Calculations on sodium at the calcium position in InZnCaBa (space group F$\bar{4}$3m) (1 out of 8) with PBEsol (remark: doubtful) yield a ΔE$_{sub}$ of 0.82 eV.
Calculations on a sheet of Sn$_{3}$Nb$_{2}$S$_{6}$Se$_{4}$ (space group Cm) (thickness of 2 layers) with r2SCAN+D3(BJ) (remark: doubtful) yield a conduction band minimum below the vacuum level of 5.55 eV.
With PBEsol, we obtain for NbTa$_{3}$C$_{2}$N$_{2}$ (space group P$\bar{6}$m2) a min. optical phonon freq. at Γ (imag. as negative) of 89.06 cm-1.
Calculations on a (100)-oriented Sn$_{2}$Pt$_{2}$NbSc surface (space group Pmn2$_{1}$) (film 4.4 angstroms in thickness) with PBEsol yield a conduction band minimum below the vacuum level of 4.19 eV.
Calculations on a neutral indium vacancy (site 3 of 3) in Al$_{3}$GaIn$_{4}$P$_{8}$ (space group Cm) (supercell size: 32 atoms) with HSE06 (remark: doubtful: the moment doesn't fit the electron count, so bands are partly filled on this k-mesh) yield a computed widest gap in the density of states around E$_{F}$ of 0.742 eV, a computed energy separation between the highest filled and lowest empty states of 0.000 eV, a net spin magnetic moment per cell of 0.505 μB and a max. atomic spin moment m$_{s}$ of 0.055 μB.
Calculations on the (010) surface of GeSiO4 (space group Pc) (14.2 Å film) with r2SCAN yield a computed direct band gap of 3.566 eV.
Calculations on Ga3AlN2As2 (space group Cm) with mBEEF yield a DOS near E$_{F}$ (about ±0.4 eV) of 0.100 states/eV per atom.
Calculations on Sn$_{2}$In$_{2}$Ag$_{5}$ (space group P$\bar{1}$) with PBEsol yield an a-axis lattice constant of 3.098 angstrom, a b of 5.406 angstrom, a unit-cell edge length c of 11.51 angstrom, a D$_{calc}$ of 9.240 g/cc, a nearest-neighbor distance averaged over all atoms of 2.855 angstrom and a shortest interatomic distance d$_{min}$ of 2.842 angstrom.
Calculations on the (010) surface of Bi5Sb7 (space group Cm) (19.9 Å film) with PBEsol yield an IP of 4.29 eV.
With r2SCAN+SOC, we obtain for a (001)-oriented surface of Rb2MoO2S2 (space group C2/c, no. 15) (4.2 Å slab) a conduction band minimum below the vacuum level of 2.82 eV.
Calculations on a (11$\bar{2}$0)-oriented InBiF$_{6}$ surface (space group R$\bar{3}$) (film 11.7 angstroms in thickness) with BEEF-vdW yield a conduction band minimum below the vacuum level of 4.61 eV.
Calculations on SbNS (space group P2$_{1}$/c) with r2SCAN+D3(BJ) yield a computed energy gap of 1.35 eV.
With PET-OMat-S (machine-learned potential), we obtain for silicon at the gallium position in GaInLi$_{2}$Se$_{4}$ (space group I$\bar{4}$) (1 out of 5) a ΔE$_{sub}$ of 0.93 eV.
Calculations on the (010) surface of HgZn2S3 (space group Cmc21) (10.2 Å film) with r2SCAN+D4 yield an IP of 5.84 eV.
With r2SCAN, we obtain for a neutral aluminum vacancy in AlPt$_{2}$Ti (space group P4/mmm) (32-atom supercell, elemental reference states) a ΔE$_{f}$ of 1.15 eV.
With PBEsol, we obtain for a neutral Lu vacancy in CaLu2O4 (space group Fd-3m) (28-atom cell) a net spin magnetic moment per cell of 3 μB and a max. atomic spin moment m$_{s}$ of 0.374 μB.
With HSE06, we obtain for a (111) film of EuPd3 (about 7 Å thick, with Sc for the outermost Eu) a DOS near E$_{F}$ (about ±0.2 eV) of 0.238 states/eV per atom, a spin polarisation of the electronic states near the Fermi level of 2.36 % and a max. atomic spin moment m$_{s}$ of 6.097 μB.
Calculations on boron at the indium position in ZB indium arsenide (doped with 6.25% boron) with r2SCANh yield a computed widest gap in the density of states around E$_{F}$ of 0.597 eV and a computed energy separation between the highest filled and lowest empty states of 0.597 eV. Experimentally, undoped InAs (F-43m) has a band gap of 0.36 eV.
With HSE06, we obtain for palladium at the copper position in Cu$_{2}$WTi$_{3}$ (space group P4/mmm) (doped with 12.5% palladium) a DOS near E$_{F}$ (about ±0.4 eV) of 0.806 states/eV per atom.
With r2SCAN+SOC, we obtain for a neutral magnesium vacancy in Y$_{3}$MgC (space group Pm$\bar{3}$m) (supercell size: 40 atoms) a DOS near E$_{F}$ (about ±0.4 eV) of 0.833 states/eV per atom.
With AM05, we obtain for a neutral hydrogen interstitial in PdLaMgSi$_{2}$ (space group I$\bar{4}$m2) (supercell size: 25 atoms) a DOS near E$_{F}$ (about ±0.4 eV) of 0.258 states/eV per atom.
With HSE06+D3, we obtain for a sheet of zirconium trisulfide (space group P2$_{1}$/m) (thickness of 2 layers) a computed energy gap of 2.00 eV. Experimentally, bulk ZrS3 (ZrSe3 type, P21/m) has an optical gap of 2.2 eV (optical absorption).
With PET-OMat-S (machine-learned potential), we obtain for Cu substituting for Mn in MnAu4Al2 (space group I4/mmm) (1 in 4) a ΔE$_{sub}$ of -0.08 eV.
Calculations on Sr5CaSe6 (space group P-62m) with r2SCAN0 yield a computed energy gap of 3.57 eV.
With BEEF-vdW, we obtain for a sheet of ordered WS$_{1.5}$Te$_{0.5}$ (space group C2/m) (thickness of 4 layers) a conduction band minimum below the vacuum level of 3.70 eV.
Calculations on Hf2Ni3CuAl2 (space group P3m1) with PBEsol yield a DOS near E$_{F}$ (about ±0.4 eV) of 0.526 states/eV per atom.
Calculations on Bi substituting for Gd in M-type GdTaO4 (space group C2/c) (1 in 4) with N12 yield a net spin magnetic moment per cell of 21 μB and a max. atomic spin moment m$_{s}$ of 6.753 μB.
Calculations on Be substituting for Ni in B20 NiSi (space group P213) (1 in 16) with LDA (remark: doubtful: it includes the strain energy of another functional's geometry) yield a ΔE$_{sub}$ of 2.29 eV.
With DD-RSH-CAM, we obtain for nickel at the niobium position in fergusonite lanthanum niobate (space group C2/c) (1 out of 4) a computed energy separation between the highest filled and lowest empty states of 1.340 eV, a net spin magnetic moment per cell of 5 μB and a max. atomic spin moment m$_{s}$ of 2.353 μB.
Calculations on cadmium at the indium position (12-fold site) in In$_{4}$Rh$_{2}$Sc$_{3}$ (space group P$\bar{6}$) (1 out of 12) with N12 yield a ΔE$_{sub}$ of 0.62 eV.
Calculations on In$_{3}$CuPt$_{2}$La$_{3}$ (space group P$\bar{6}$2m) with r2SCAN yield a DOS near E$_{F}$ (about ±0.2 eV) of 0.566 states/eV per atom.
With r2SCAN, we obtain for a neutral titanium vacancy in InIr$_{2}$Ti$_{2}$ (space group P4/mbm) (30-atom supercell, elemental reference states) a ΔE$_{f}$ of 3.86 eV.